crystal, symmetry, theory, remark, V/N [A^3/atom], experiment
NiSc, Pm-3m, B3LYP, -, 16, volume 15.94 Å³/atom (diffraction)
inyoite (CaB3O3(OH)5·4H2O), -, optB88-vdW, it relaxed far from the starting structure, 8, -
marcasite-type OsSb2, -, PBE0, -, 21, "volume 21.24 Å³/atom (298 K, diffraction)"
ferroelectric LiNbO3, R3c, AM05, -, 11, "volume 10.62 Å³/atom (300 K, diffraction)"
BiO12Pb3V3, Cc, r²SCAN+rVV10, -, 16, -
Cu3K3S7Th2, Cmcm, MS2, -, 23, "Cu3K3S7Th2 (Pbcn): volume 23.32 Å³/atom (273 K, diffraction)"
MgS, F-43m, HSE06+D3, -, 22, MgS (Fm-3m): volume 17.61 Å³/atom (diffraction)
perovskite F3KZn, -, "PBEsol, at 300 K with vibrations, on the crystal relaxed again in that", -, 14, volume 13.29 Å³/atom (diffraction)
CsCl-type ITl, -, LDA, -, 34, volume 36.99 Å³/atom (diffraction)
strontianite (CO3Sr), Pnma, PBE+D3, -, 13, volume 12.76 Å³/atom (diffraction)
alpha-alane (AlH3), -, optB86b-vdW, -, 8, "AlH3 (Pnnm): volume 9.52 Å³/atom (293 K, diffraction)"
Fe2SnV, Fm-3m, r2SCAN, -, 14, volume 13.23 Å³/atom (diffraction)
Rb2TeI6, Fm-3m, B3LYP, -, 50, -
GaPd, P213, vdW-DF-cx, -, 15, "volume 14.68 Å³/atom (295 K, diffraction)"
Nb5Ge3, I4/mcm, r²SCAN+D4, -, 17, -
NaLuS2, R-3m, LDA, -, 20, "volume 21.49 Å³/atom (293 K, diffraction)"